DFT results

orthorhombic Rb7Br9 (space group Pccm) by r2SCAN+rVV10 => computed E_gap 2.37 eV
orthorhombic WGdC2 (space group Pnma) by DFT-r2SCAN => B_0 209 GPa
Li3BN2 (space group C2/c) by DFT-r2SCAN => net magnetization 0.00 μ_B/atom
trigonal LaSrLiF6 (space group P3) by r2SCAN+rVV10 => net magnetization 0.00 μ_B/atom
cubic Ir6Dy5Sb6 (space group Im-3m) by DFT-PBE (remark: 4f moments left out) => net magnetization 0.00 μ_B/atom
cubic Au3Cs3Sb2 (space group I-43m) by DFT-HSE06 => computed smallest valence-to-conduction band separation at the same k-point 0.88 eV
Sr5NbN5 (space group Pbcm) by DFT-HSE06 => computed smallest valence-to-conduction band separation at the same k-point 2.13 eV, ρ_calc 4.77 g/cm³, signed distance to the hull of all other phases (positive above) -69 meV atom⁻¹
VWC (space group P3m1) by DFT-r2SCAN => net magnetization 0.00 μ_B/atom
Ba4PdH2F6 (space group I4/mmm) by r2SCAN+rVV10 => computed E_gap 1.54 eV
monoclinic Bi2O9S2 (space group C2) by DFT-PBE => computed smallest valence-to-conduction band separation at the same k-point 3.89 eV
orthorhombic Ni3Ta10Ge3 (space group Fmm2) by DFT-r2SCAN => net magnetization 0.00 μ_B/atom
orthorhombic SnPdLa (space group Imm2) by DFT-r2SCAN => V/N 24.8 Å³/atom
hexagonal V2TeCl2 (space group P63/mmc) by DFT-HSE06 => computed smallest valence-to-conduction band separation at the same k-point 3.35 eV
Na2ThSnS4 (space group P2/m) by DFT-r2SCAN => ρ_calc 4.43 g/cm³, signed distance to the hull of all other phases (positive above) 46 meV atom⁻¹, cohesive energy (E_coh) 4.41 eV/atom
cubic RhCaKH6 (space group F-43m) by DFT-HSE06 => computed smallest valence-to-conduction band separation at the same k-point 4.46 eV
orthorhombic CdYCsSe3 (space group Cmcm) by DFT-HSE06 => computed E_gap 3.10 eV; vs expt.: optical gap 2.54 eV (for light along the 11.1 Å axis, at an unstated temperature, by optical absorption, on a single crystal)